DFT results

When K14(Se3)(PO4)4 in No. 1 is calculated with r2SCAN, the computed band gap is 1.67 eV.
When the (010) surface of C26H22O2N6S16 in No. 2 is calculated with r²SCAN+rVV10, the ionization energy is 3.82 eV.
We ran r2SCAN on the (301) surface of Cs2PbCdO4 in I-4 (remark: may be polar) and found that its surface energy is 0.54 J/m².
When Zn3MoO6 in No. 113 is calculated with r2SCAN, the volume is 11.4 Å³ per atom.
We ran r²SCAN+rVV10 on AgPtSe2 in No. 147 and found that its magnetic moment is 0.00 μB per atom.
When AgTiO2 in No. 12 is calculated with r²SCAN+U (remark: the magnetic order is undecided), the largest atomic moment is 0.18 μB, the magnetisation is 0.01 T, the size of the spin polarisation at Fermi level is 33 % and the lead of parallel spins over the best other order is 0.0 meV per magnetic atom.
We ran r²SCAN+rVV10 on NbF (niobium monofluoride) in No. 12 and found that its density is 5.56 g/cm³, its energy above competing phases is 90 meV/atom, its cohesive energy is 5.87 eV/atom and its states at Fermi level is 0.41 per eV per atom.
When Cr2Mn3H5 in No. 164 is calculated with r2SCAN, the volume is 7.3 Å³ per atom.
We ran r2SCAN on Zn2Sc2O5 in No. 4 and found that its density is 4.70 g/cm³, its energy above competing phases is 46 meV/atom and its cohesive energy is 5.62 eV/atom.
When Fe6Ni2N in No. 123 (double counting: fixed, bands: r2scan, kelvin: 600) is calculated with r²SCAN+DMFT at 600 K with a fixed double counting, paramagnetic, the paramagnet's gap by DMFT is 0.0 eV, the paramagnet's largest lasting local moment along one axis by DMFT is 2.33 μB and the largest instantaneous local moment along one axis by DMFT is 2.66 μB.
We ran r²SCAN+U on RbLiFe2O4 in Pna21 and found that its computed least direct gap is 3.58 eV.
When the (131) surface of ZrRh4Ir in No. 65 is calculated with r2SCAN, the work function is 4.70 eV.
When Ru2VO5 in P-1 is calculated with r²SCAN+U, the volume is 11.4 Å³ per atom.
When MgSiO3 (magnesium metasilicate) in No. 62 is calculated with r2SCAN, the shear modulus is 92 GPa and the Young's modulus is 226 GPa. When MgSiO3 (perovskite, Pnma) is measured, the shear modulus is 185 GPa (298 K). When MgSiO3 (phase not stated) is measured, the Young's modulus is 90 GPa (ceramic).
When Cr3Co2SiC in No. 227 (double counting: fixed, bands: r2scan, kelvin: 600) is calculated with r²SCAN+DMFT at 600 K with a fixed double counting, paramagnetic, the paramagnet's gap by DMFT is 0.0 eV, the paramagnet's largest lasting local moment along one axis by DMFT is 0.58 μB and the largest instantaneous local moment along one axis by DMFT is 2.04 μB.
We ran r2SCAN on Sr3AuPO2 in No. 25 and found that its formation energy is -2.04 eV per atom.
We ran r²SCAN+rVV10 on Cs2In3 in No. 139 and found that its density is 5.15 g/cm³, its energy above competing phases is -30 meV/atom and its cohesive energy is 2.21 eV/atom.
We ran r2SCAN on Na2Ba12Ni7O27 in P321 and found that its bulk modulus is 106 GPa.
When Ce2Co3P2N2 in No. 107 is calculated with r²SCAN+rVV10, the volume is 13.3 Å³ per atom.
When Fe2Al2Si3 in No. 1 is calculated with r2SCAN, the formation energy is -0.19 eV per atom.
When SrSnNbN3 in P21/c is calculated with r2SCAN, the volume is 16.4 Å³ per atom.
When Ba2CuInS4 in No. 11 is calculated with r2SCAN, the formation energy is -1.50 eV per atom.
When Cr6PdGa4 in No. 123 is calculated with r2SCAN, the bulk modulus is 97 GPa.
When ramsdellite TiO2 in Pnma is calculated with r2SCAN, the volume is 11.3 Å³ per atom. In experiments on it, the volume is 11.43 Å³/atom (diffraction).